First-principles data

At the r2SCAN+rVV10 level, RaSrAt4 (P21/m) shows a V/N of 45.0 Å^3/atom. At the rev-vdW-DF2 level, Tl2BiSbTe4 (R-3m) shows a V/N of 34.6 Å^3/atom. At the r2SCAN+rVV10 level, rubidium platinum arsenide (Rb₂PtAs₂) (Cmcm, No. 63) shows a V/N of 29.9 Å^3/atom. At the r2SCAN meta-GGA level, lanthanum iron boride (LaFe₁₂B₆) (R3̄m, No. 166) shows a V/N of 10.7 Å^3/atom. At the r2SCAN+U level, iron molybdenum oxide (Fe₂Mo₂O₉) (I4/m, No. 87) shows a V/N of 21.8 Å^3/atom. At the r2SCAN meta-GGA level, UPt2GaSi (I4mm) shows a V/N of 17.8 Å^3/atom. According to HSE06 hybrid DFT, calcium metaniobate (CaNb₂O₆) (Pbcn, No. 60) has a V/N of 12.6 Å^3/atom. Experimentally, it has a volume of 12.41 Å³/atom (diffraction). According to HSE06 hybrid DFT, sodium lithium silver antimonide (NaLiAgSb) (F4̄3m, No. 216) has a V/N of 20.2 Å^3/atom. At the r2SCAN+rVV10 level, rubidium platinum phosphide (RbPtP) (P6̄m2, No. 187) shows a V/N of 25.1 Å^3/atom. At the r2SCAN meta-GGA level, Re2O(PO4)2F (C2) shows a V/N of 12.2 Å^3/atom. At the DFT (PBE) level, LaBiO2Te (Cmcm) shows a V/N of 21.7 Å^3/atom. According to r2SCAN meta-GGA, CaCoN (P42/mmc) has a V/N of 14.9 Å^3/atom. At the r2SCANh level, lutetium silver tantalum oxide (Lu₂AgTaO₆) (R3, No. 146) shows a V/N of 13.5 Å^3/atom. According to r2SCAN+U, lithium cobalt oxide (Li₇Co₃O₁₀) (C2/m, No. 12) has a V/N of 8.0 Å^3/atom. According to r2SCAN+rVV10, mercuric selenide (HgSe) (P4₂/n, No. 86) has a V/N of 29.9 Å^3/atom. Measurements on HgSe (F-43m) find a volume of 28.07 Å³/atom (diffraction). At the r2SCAN meta-GGA level, SrSi₆N₈ (Imm2, No. 44) shows a V/N of 11.7 Å^3/atom. When it is measured, the volume is 11.64 Å³/atom (diffraction). At the r2SCAN+D4 level, La3Bi5O8Te4 (Cm) shows a V/N of 20.9 Å^3/atom. According to r2SCAN meta-GGA, Ba₂CaB₂O₆ (R3̄m, No. 166) has a V/N of 13.8 Å^3/atom. Measurements on Ba2CaB2O6 (C2/m) find a volume of 13.76 Å³/atom (diffraction). According to r2SCAN+U, Cs3Li2Mn2O8 (Cm) has a V/N of 19.5 Å^3/atom. According to r2SCAN+rVV10, cesium rubidium iridium chloride (Cs₂RbIrCl₆) (Fm3̄m, No. 225) has a V/N of 30.8 Å^3/atom. At the r2SCAN+rVV10 level, calcium thorium iodide (Ca₂ThI₆) (C2/m, No. 12) shows a V/N of 38.8 Å^3/atom. At the r2SCAN+rVV10 level, KAg2F4 (I4/mmm) shows a V/N of 16.3 Å^3/atom. At the r2SCAN meta-GGA level, lithium manganese bismuth arsenide (Li₃Mn₃BiAs₂) (P6̄2m, No. 189) shows a V/N of 19.2 Å^3/atom. At the r2SCAN+U+rVV10 level, manganese molybdenum bromide (Mn₂MoBr₇) (P2/c, No. 13) shows a V/N of 32.4 Å^3/atom.